crystal & symmetry & measured & method & cell volume per atom [Å3/atom] \\
\hline
strontium palladium sulfide SrPd$_3$S$_4$ & Pm-3n, cubic & - & r²SCAN & 19.2 \\
V$_2$CP$_2$ & P6$_3$/mmc, hexagonal & - & GGA-PBEsol & 12.0 \\
FeGe$_{16}$Si$_6$O$_{44}$(PO$_4$) & P1, triclinic & - & r²SCAN & 13.3 \\
HfPt$_5$Sn$_2$ intermetallic & I4/mmm, tetragonal & - & r²SCAN & 20.2 \\
In$_{32}$Sn$_7$TeS$_{32}$ & R3, rhombohedral & - & HSEsol & 26.4 \\
Li2Mg2Hg3Al2S9 & Cm & - & r²SCAN+rVV10 & 22.1 \\
half-Heusler MnRhSb & - & volume = 19.34 Å³/atom (diffraction) & r²SCAN & 18.9 \\
nickel gallium nitride Ni$_3$GaN & Pm-3m, cubic & - & r²SCAN & 10.6 \\
Ba$_4$Al$_5$SiAsO$_{12}$ & I-4, tetragonal & - & r²SCAN & 18.6 \\
hexagonal YSi$_2$ & - & volume = 17.53 Å³/atom (diffraction) & r²SCAN+rVV10 & 18.9 \\
Ta$_3$Sb$_5$O$_{16}$ & P-1, triclinic & - & r²SCAN & 13.5 \\
Mo2Au2CO2 & P-3m1 & - & r²SCAN & 13.0 \\
Na$_8$Ag$_3$Cd intermetallic & P422, tetragonal & - & GGA-PBEsol & 26.8 \\
NaZn7Ge8As15Se & P1 & - & r²SCAN & 23.0 \\
cobalt vanadium oxide Co$_3$V$_8$O$_{24}$ & P-1, triclinic & - & r²SCAN+U & 11.4 \\
NdRuSiH & P4/nmm, tetragonal & - & r²SCAN & 16.2 \\
FeAlN2 & Pna21 & - & r²SCAN & 10.9 \\
potassium lithium sulfide KLiS & P4/nmm, tetragonal & - & HSEsol & 20.9 \\
RbSr$_3$Cu$_{11}$AuO$_{16}$ & Imm2, orthorhombic & - & HSE & 14.4 \\
TiNi$_6$Pt$_4$ZnAl$_8$ & P4mm, tetragonal & - & r²SCAN & 12.9 \\
Ca$_6$Ir intermetallic & R-3, rhombohedral & - & r²SCAN & 38.5 \\
Ba2CdO3 & Cmc21 & - & r²SCAN & 20.0 \\
silver tungsten sulfide Ag$_2$WS$_4$ & I-42m, tetragonal & - & HSE06+D3 & 22.9 \\
LiTa$_3$Os$_4$ intermetallic & P4/mmm, tetragonal & - & r²SCAN & 15.2 \\
KLaTh2Te4 & R-3m & - & r²SCAN & 34.8 \\
Hf4AsN4Te & P-6m2 & - & r²SCAN & 15.7 \\
TlLaThTiO$_6$ & P4/nmm, tetragonal & - & r²SCAN & 15.4 \\
LiMgCuAl intermetallic & F-43m, cubic & - & GGA-PBEsol & 14.5 \\
KSc$_2$HfTaN$_5$ & P6$_3$/mmc, hexagonal & - & r²SCAN+rVV10 & 12.3 \\
NbVPt4 & Pmmm & - & r²SCAN+rVV10 & 15.1 \\
thallium silicide TlSi$_9$ & R-3m, rhombohedral & - & r²SCAN+rVV10 & 21.2 \\
scandium hafnium oxide ScHfO$_2$ & P-3m1, trigonal & - & r²SCAN & 12.7 \\